crystal  symmetry  theory  volume [Å3/atom]  lab value
FeRh3O6  R3  r²SCAN  10.5  -
GdAlO2  Pmn21  r²SCAN  12.7  -
Lu2ZnO4  Pnma  r²SCAN  13.8  -
Ti4C  R3m  r²SCAN  15.0  -
Ta3AgSi  P21/m  r²SCAN  16.8  -
La2Mg2Te5  Cmc21  r²SCAN  31.2  -
NbV4CrAu2  P-4m2  r²SCAN  15.2  -
Tl4SnS3  P21/c  r2SCAN+rVV10  27.5  Tl4SnS3 (P4/ncc): volume = 27.26 Å³/atom (diffraction)
SrLa2CoO6  Cmmm  r2SCAN+U  15.7  -
Ag2ScRuO5  C2/m  r²SCAN  12.8  -
Ni9Se2S4  P321  r²SCAN  13.7  -
LuMoGe  Pnma  r²SCAN  18.7  -